Simulation summary

Co3 Fe2 Mn1 Ni2 (space group #65) by PBEsol (remark: not the ground state) -> volume 10.5 A^3/atom
Al5 Co4 Mo1 (space group #123) by LDA -> N(E) within ~0.2 eV of EF 0.664 states/eV per atom
Au1 O6 Sc1 Sr2 (space group #225) by mTASK (remark: doubtful) -> directionally averaged hole effective mass (harmonic mean) 2.264 m_e
Hg1 Pb3 Se2 Te2 (space group #65) by GFN1-xTB (tight binding) -> bulk modulus B 86 GPa
beta-GaS (space group P63/mmc) by HSE06+D3 -> computed electronic band gap 2.55 eV; vs experimental value: band gap 2.5 eV
Au1 Hf1 Ni4 (space group #216) by PBEsol+DMFT -> maximum long-time d-shell magnetic moment in the paramagnetic phase 0.105 Bohr magnetons, largest equal-time local magnetic moment of any d shell 1.014 Bohr magnetons, m*/m_band 1.555
ordered Mg0.8Zn0.2S (space group #160), under uniaxial strain of +0.75% in the [11-20] direction by r2SCAN -> directionally averaged hole effective mass (harmonic mean) 0.685 m_e, E(ε) − E(0) 0.236 meV per atom, σ (uniaxial, tension positive) 0.487 GPa
FePtNi2 (space group P4/mmm) by v2-sregTM -> magnetization M 1.24 μB per atom
Ni1 Pb1 Pr1 Rh1 Sb1 (space group #129) by PBEsol -> reflectance at 589 nm 51.24 %, n(589 nm) 2.714, 589 nm extinction coefficient 2.910, n(193 nm) 1.522, 193 nm extinction coefficient 2.118
Cu2GaAlO4 (space group P-3m1) by SevenNet-l3i5 (machine-learned potential) -> bulk modulus B 164 GPa
Li1 O2 (space group #136) by HSEsol -> volume 9.4 A^3/atom; vs experimental value: Li1 O2 (Fm-3m): volume 8.59 Å³/atom (diffraction)
Pt1 S2 Se2 Ti1 (space group #164) by r2SCAN+rVV10 (remark: doubtful: the gap is so narrow that the bands may be crossed or inverted) -> computed smallest direct gap 0.104 eV
La1 O6 Ti2 Y1 (space group #123) by MACE-MPA-0 (machine-learned potential) -> lowest optical-branch frequency at the BZ center (negative for an imaginary mode) -125.9 1/cm
Br1 Ni1 Te1 (space group #160) by PBEsol+DMFT -> maximum long-time d-shell magnetic moment in the paramagnetic phase 0.208 Bohr magnetons, largest equal-time local magnetic moment of any d shell 1.027 Bohr magnetons, m*/m_band 1.382
Hg1 Li2 S3 Se1 Si1 (space group #8), ordered Cm structure with 50% unlike-atom pairs by PBEsol -> volume 21.4 A^3/atom
C2 Fe1 Sc1 (space group #38), +1.6% (001) biaxial strain, out-of-plane dimension fixed by LDA -> magnetization M 0.18 μB per atom